DFT results

Within revPBE, wurtzite InP (uniaxially strained by +4.5% along [0001], zero transverse strain) is found to have an energy relative to the unstrained structure of 18.25 meV atom⁻¹ and a uniaxial stress (+ tensile, − compressive) of 4.521 GPa.

Sb2WO6 (Aea2) was studied in PBEsol, where its formation energy from the elements equals -1.78 eV/atom.

monoclinic NbMnSi2 (P2_1) (uniaxial [010] strain of +0.8%) was studied in PBEsol, where its net magnetization equals 0.26 Bohr magnetons per atom.

BiVC2 (P63mc) (-1.2% biaxial strain in the (0001) plane) was studied in LDA, where its V/N equals 16.3 Å³/atom.

WC-type WN (uniaxial [1-100] strain of -0.8%) was studied in PBE (remark: without LO-TO splitting), where its highest-frequency Γ mode without LO–TO splitting equals 459 cm^-1.

Sn3NiTe4 (R3m) was studied in LDA, where its V/N equals 27.1 Å³/atom.

Within PBE, hexagonal CuSe (P6_3/mmc) (NiAs-type before relaxation) is found to have a V/N of 17.3 Å³/atom.

trigonal AlLiS2 (P3m1) was studied in SevenNet-l3i5 (machine-learned potential), where its V/N equals 21.3 Å³/atom.

Within GLLB-SC, vacancy-ordered double perovskite Cs2TeCl6 (uniaxial [110] strain of -0.5%) is found to have a calculated smallest direct gap of 4.281 eV.

Within GFN1-xTB (tight binding), orthorhombic Ni2CoSi6 (Immm) (ε_biax = +1.5% in the (001) plane) is found to have a V/N of 14.6 Å³/atom.

Within PET-OMat-S (machine-learned potential), rhombohedral PdPtCs4 (R-3m) is found to have a formation energy from the elements of 0.00 eV/atom.

Within PBEsol, tetragonal FeSrCO2 (P4/mmm) (ε_biax = +2.4% in the (100) plane) is found to have a calculated VBM–CBM gap of 0.00 eV.

Within PBE, monoclinic NbTa3O10 (Pm) (10 GPa) is found to have an average electron effective mass of 0.52 m_e.

Within PBE+D3(BJ), trigonal MoNbSe2S2 (P3m1) (uniaxial [1-100] strain of -1%) is found to have an a-axis lattice constant of 3.264 Å, a c lattice constant of 12.31 Å, a crystal density of 5.967 g/cm3, an average nearest-neighbor distance of 2.468 Å, a minimum first-shell coordination distance d_min of Mo of 2.410 Å and a first-shell Mo bond distance (max.) of 2.539 Å.

Within SevenNet-0 (machine-learned potential), monoclinic Al4P3As (Cm) (remark: without LO-TO splitting) is found to have a highest-frequency Γ mode without LO–TO splitting of 399 cm^-1.

trigonal AlGaInP3 (P3m1) was studied in PBE, where its mh* (harmonic average over directions) equals 0.259 m_e.

Within PBEsol, orthorhombic AuPdCoFe3 (Amm2) is found to have an electronic density of states near the Fermi level (within about 0.2 eV) of 0.675 states/eV per atom and a maximum atom-resolved spin moment of 2.835 Bohr magnetons.

Within r2SCAN, monoclinic NiTi3Si4 (Pm) (uniaxial [010] strain of +0.5%) is found to have an electronic density of states near the Fermi level (within about 0.2 eV) of 0.534 states/eV per atom.

tetragonal AlGaAs2 (P4/mmm) was studied in PBEsol, where its V/N equals 18.4 Å³/atom.

LuFe6Ge3Si3 (P-6m2) (spins alternating (0001) planes) was studied in PBE, where its electronic density of states near the Fermi level (within about 0.4 eV) equals 0.741 states/eV per atom and its maximum atom-resolved spin moment equals 1.396 Bohr magnetons.

Within PET-OMat-S (machine-learned potential), CoNiIn2 (P4/mmm) (+1% biaxial strain in the (100) plane) is found to have an energy relative to the unstrained structure of 0.884 meV atom⁻¹ and a mean in-plane stress (negative in compression) of 0.926 GPa.

Experiment gives AlNaCs2F6 (R-3m) a volume of 16.42 Å³/atom (diffraction). Within PET-MAD-S 1.6 (machine-learned potential), cubic AlNaCs2F6 (Fm-3m) is found to have a V/N of 15.8 Å³/atom.

Sb2RuCoO6 (P4mm) (at 2 GPa) was studied in LDA (remark: doubtful: it relaxed to a cell whose proportions differ from the given one's by over 8%), where its V/N equals 11.2 Å³/atom.

rhombohedral MgI2 (R-3m) (ε_biax = -0.8% in the (0001) plane) was studied in vdW-DF (remark: without LO-TO splitting), where its highest-frequency Γ mode without LO–TO splitting equals 277 cm^-1.